Calculations on cubic Sc₃TiN₄ [Pm3̄m, #221] with r²SCAN yield a mass per unit volume of 4.58 g/cc, a cohesive energy of 6.59 eV/atom and an electronic density of states at the Fermi level N(EF) of 0.163 per eV per atom.
Calculations on orthorhombic ScAsTe [Pnma, #62] with vdW-DF-cx yield a mass per unit volume of 6.29 g/cc and a decomposition energy (negative if stable) of -46 meV atom⁻¹.
With r2SCAN+U, we obtain for triclinic V₅O₉ [P1, #1] a ΔEf of -2.50 eV/atom. Measurements on V5O9 (P-1) find a formation enthalpy of -3393 kJ/mol (powder, 298.15 K, combustion calorimetry).
Calculations on CsInH4 [I41/amd] with r²SCAN yield a mass per unit volume of 3.34 g/cc, a decomposition energy (negative if stable) of 24 meV atom⁻¹ and a cohesive energy of 2.22 eV/atom.